{"compound": "Ti3Rh", "space_group": "Cmcm, #63", "method": "hybrid DFT (HSE06)", "heat of formation [eV per atom]": -0.53}
{"compound": "Ta7Co", "space_group": "Im-3m", "system": "on the lattice of V7Co", "method": "hybrid DFT (HSE06)", "magnetic moment [μ_B/atom]": 0.09}
{"compound": "MgLa2O4", "space_group": "Cmce, #64", "method": "DFT (PBEsol)", "bulk modulus B0 [GPa]": 130}
{"compound": "SrAlB2O6", "space_group": "R-3", "method": "DFT (PBEsol)", "D_calc [g/cm³]": 3.576, "mean nearest-neighbor separation [Å]": 1.541, "a-axis length [Å]": 4.841, "c [Å]": 15.94, "⟨d⟩ from the Al site to its 6 NNs [Å]": 1.898}
{"compound": "CaScIn6", "space_group": "P4/mmm", "method": "WC", "mean density of states in a window of roughly ±0.2 eV centred on EF [states/eV per atom]": 0.553}
{"compound": "Ti2N2O", "space_group": "Cmc2_1, #36", "method": "DFT (PBEsol)", "electron band mass [m_e]": 0.93}
{"compound": "RuSb", "space_group": "Pnma, #62", "system": "+2.4% equibiaxial strain in (010)", "method": "vdW-DF2", "V/N [A^3/atom]": 21.3, "experiment": "unstrained RuSb (Pnma): volume = 18.15 Å³/atom (diffraction)"}
{"compound": "Ti3Ga", "space_group": "I4/mmm, #139", "system": "+2% equibiaxial strain in (001)", "method": "WC", "mean density of states in a window of roughly ±0.2 eV centred on EF [states/eV per atom]": 1.009, "mean Fermi speed [10⁵ m/s]": 2.334}
{"compound": "Y2PdAg", "space_group": "Fm-3m, #225", "method": "hybrid DFT (HSE06)", "V/N [A^3/atom]": 22.7}
{"compound": "WPb3S4Se4", "space_group": "R3m, #160", "method": "DFT (r2SCAN)", "heat of formation [eV per atom]": -0.36}
{"compound": "PbSbSe2I", "space_group": "C2/m, #12", "method": "B3PW91", "calculated lowest direct band-gap energy E_dir [eV]": 1.917}
{"compound": "2H-ScCuO2", "space_group": "P63/mmc", "system": "+1.5% shear strain between [11-20] and [1-100]", "method": "rigid-ion Morse (force field)", "strain-induced change in total energy [meV atom⁻¹]": 0.699, "σ_shear [GPa]": 1.175}
{"compound": "CdAg3", "space_group": "Cmcm, #63", "method": "PBEsol+D3(BJ)", "remark": "doubtful: it includes the strain energy of another functional's geometry", "relative energy vs. the Pm-3m polymorph [meV atom⁻¹]": 13.33}
{"compound": "Bi4Sb2Se9", "space_group": "Cm, #8", "method": "HSE06+D3(BJ)", "calculated bandgap [eV]": 0.64}
{"compound": "Sr3Mg2As4", "space_group": "C2/m", "method": "MACE-MPA-0 (machine-learned potential)", "V/N [A^3/atom]": 26.9}
{"compound": "TaNbC2", "space_group": "P-6m2", "method": "hybrid DFT (HSE06)", "mean density of states in a window of roughly ±0.2 eV centred on EF [states/eV per atom]": 0.280}
{"compound": "Ta2P", "space_group": "I4/mcm, #140", "method": "RPA@r2SCAN", "heat of formation [eV per atom]": -0.65}
{"compound": "PtCu2Al", "space_group": "P4/mmm, #123", "method": "MACE-MPA-0 (machine-learned potential)", "GH [GPa]": 59.52, "Young's modulus (Voigt–Reuss–Hill average) [GPa]": 159.7, "second-order elastic constant C11 [GPa]": 205.8, "second-order elastic constant C12 [GPa]": 166.7, "second-order elastic constant C13 [GPa]": 130.7, "second-order elastic constant C33 [GPa]": 246.5}
{"compound": "Ru4Rh3Co", "space_group": "Pm", "system": "+1.6% biaxial strain in the (001) plane, other dimensions held", "method": "DFT (PBEsol)", "mean nearest-neighbor separation [Å]": 2.608, "minimum first-shell distance around Co [Å]": 2.582, "d_max from Co to its first coordination shell [Å]": 2.751}
{"compound": "NiTe2O6F2", "space_group": "P-3, #147", "system": "lattice parameters set to PtTe2O6F2 values", "method": "hybrid DFT (HSE06)", "magnetic moment [μ_B/atom]": 0.18}
{"compound": "C20H16Br2", "space_group": "P-1, #2", "system": "under 6 GPa pressure", "method": "rVV10", "remark": "doubtful: the cell isn't fully relaxed", "calculated lowest direct band-gap energy E_dir [eV]": 2.817}
{"compound": "CuInSn2O6", "space_group": "R3, #146", "system": "ε_[11-20] = +1%, uniaxial", "method": "DFT (PBEsol)", "remark": "doubtful: the average over energy may be far from the value at the Fermi level itself, and can even change the other way", "mean density of states in a window of roughly ±0.2 eV centred on EF [states/eV per atom]": 0.695}
{"compound": "Mg5PdIn2", "space_group": "I4/mmm, #139", "system": "-0.5% equibiaxial strain in (001)", "method": "mBEEF", "V/N [A^3/atom]": 19.8}
{"compound": "ordered Ta0.5Nb0.5Ru2", "space_group": "P-3m1, #164", "system": "lattice parameters set to TaNbCo4 values", "method": "hybrid DFT (HSE06)", "calculated bandgap [eV]": 0.00}